How well do first-principles methods describe LaPd3S4 (Pm-3n)?

### Lattice constant a
| source | value | notes |
|---|---|---|
| experiment | 6.74 Å | NaPt3O4 type, powder diffraction |
| experiment | 6.734 Å | cubic NaPt3O4 type, single crystal, 213 K, single-crystal X-ray diffraction |
| experiment | 6.739 Å | cubic NaPt3O4 type, 300 K, powder XRD |
| r2SCAN meta-GGA | 6.764 Å | calculated |